monoclinic AuCl4In [No. 12] | PBE+D3(BJ) | calculated density 4.887 g/cm^3 | mean distance to the closest neighbouring atom 2.564 Å | unit-cell edge length a 11.69 Å | unit-cell edge length b 3.800 Å | c-axis length 7.031 Å | cell angle beta (conventional cell) 99.21 °
Ag3CuAl8 [C222] | r2SCAN meta-GGA | largest Ag–ligand distance in the first coordination shell 2.802 Å
MoCo3GeSi3 [R3] | r2SCAN meta-GGA | calculated band gap 0.0 eV
tetragonal GeHfO8Si2 [No. 119] | HSE06@PBE | calculated direct band gap 3.268 eV
Ga6NP5 [C222], +1.2% biaxial strain in the (001) plane | GGA-PBE | harmonic average of the effective mass of holes over crystal directions 0.185 mₑ | strain energy per atom 2.391 meV/atom | mean biaxial stress (tension positive) 1.675 GPa
zinc-blende CdTe [F-43m] | PET-OMAD-S (machine-learned potential) | V/N 34 A^3/atom [lab value: volume = 34.01 Å³/atom (diffraction)]
LiAgSe [P4/nmm], -1% biaxial strain in the (001) plane | GGA-PBEsol (remark: doubtful: the k-mesh, or the interpolation on it, may be too coarse) | c-axis length 6.576 Å | calculated density 6.295 g/cm^3 | mean distance to the closest neighbouring atom 2.595 Å | shortest bond length from Ag to its first coordination sphere 2.695 Å | largest Ag–ligand distance in the first coordination shell 3.008 Å | strain perpendicular to the (001) plane 0.869 %
cubic BaO3Ta [No. 221] | MS2 | average DOS within approximately ±0.2 eV of the Fermi level 0.243 states/eV per atom